[SevenNet-l3i5 (machine-learned potential)] tetragonal Cu4Zn5 (space group I4/mmm, No. 139) (remark: doubtful: it relaxed to a cell whose proportions differ from the given one's by over 8%): B0 = 115 GPa
[DFT-PBEsol] ScAuAgGa (space group F-43m): B0 = 116 GPa
[DFT-r2SCAN] Mo2CoRh3Cu2 (space group C222): B0 = 261 GPa
[DFT-r2SCAN] orthorhombic Cs2AsPS6 (space group Imm2, No. 44): B0 = 9 GPa
[SOGGA] tetragonal RbMgAgTe2 (space group I-4m2, No. 119): B0 = 24 GPa
[PET-OMat-S (machine-learned potential)] tetragonal Mn4Ir2Co4CuAuAl4 (space group I-42m, No. 121): B0 = 168 GPa
[rev-vdW-DF2] γ-H4NBr: B0 = 16 GPa; vs expt.: H4NBr (cubic, Pm-3m): bulk modulus = 16.2 GPa (single crystal, 250 K)
[DFT-PBEsol] Ti3MoC4 (space group R-3m): B0 = 292 GPa
[DFT-HSE06] tetragonal Rh2NiPtGe2 (space group P-4m2, No. 115): B0 = 198 GPa
[DFT-r2SCAN] orthorhombic Pd4Ag3AuZn2 (space group Amm2, No. 38): B0 = 140 GPa
[MACE-MPA-0 (machine-learned potential)] tetragonal Ir3RhIn4 (space group I4/mmm, No. 139) (remark: doubtful: the cell is unstable against strain in DFT): B0 = 169 GPa
[DFT-PBEsol] Hf3UN4 (space group Pm-3m): B0 = 277 GPa
[DFT-PBEsol] rocksalt MnS: B0 = 70 GPa; vs expt.: bulk modulus = 74 GPa (powder, X-ray diffraction in a diamond anvil cell)
[DFT-PBEsol] monoclinic ordered InSn0.5Ge0.5Te2 (space group P2/m, No. 10): B0 = 49 GPa
[PET-MAD-S 1.6 (machine-learned potential)] AgAl3As2Se2 (space group P-4m2): B0 = 61 GPa
[rigid-ion Morse (force field)] BaSrTi2O6 (space group R3m) (remark: doubtful): B0 = 165 GPa
[rVV10] Ca4H2F2BrCl3 (space group Fmm2): B0 = 43 GPa
[Stillinger-Weber (force field)] Cd4SeS3 (space group Amm2): B0 = 58 GPa
[MACE-MPA-0 (machine-learned potential)] Ag3Cu2 (space group P4/nmm): B0 = 93 GPa
[PET-OMat-S (machine-learned potential)] trigonal RbMnVBr6 (space group P312, No. 149): B0 = 14 GPa
[SevenNet-l3i5 (machine-learned potential)] orthorhombic Li3MnO4 (space group Pmn21, No. 31): B0 = 63 GPa
[PET-MAD-S 1.6+D3(BJ) (machine-learned potential)] Hf3ZrSe5Te3 (space group Cm): B0 = 30 GPa
[DFT-r2SCAN] Pb4Cd2Te5Se (space group C2/m): B0 = 45 GPa
[DFT-PBEsol] tetragonal Sc2ZrPd (space group P4/mmm, No. 123): B0 = 92 GPa
[DFT-PBEsol] tetragonal Cs2IrClBr5 (space group I4mm, No. 107): B0 = 12 GPa
[PET-OMAD-S (machine-learned potential)] monoclinic Pd4Au3Sn2 (space group C2/m, No. 12): B0 = 152 GPa
[MACE-MPA-0+D3(BJ) (machine-learned potential)] trigonal ordered Ga0.5Al0.5Se0.5S0.5 (space group P-3m1, No. 164): B0 = 37 GPa
[PET-OMat-S (machine-learned potential)] monoclinic VAlO3 (space group P21/m, No. 11) (remark: not the ground state): B0 = 132 GPa
[DFT-PBEsol] monoclinic ordered Sr0.5Ca1.5AuO2Cl (space group Pm, No. 6): B0 = 61 GPa
[DFT-PBEsol] rhombohedral In6GaAs7 (space group R3m, No. 160): B0 = 57 GPa
[PET-OMat-S (machine-learned potential)] Hf8AlGaGe2B4 (space group Imm2): B0 = 114 GPa
[SevenNet-0 (machine-learned potential)] rhombohedral CoCu (space group R-3m, No. 166): B0 = 173 GPa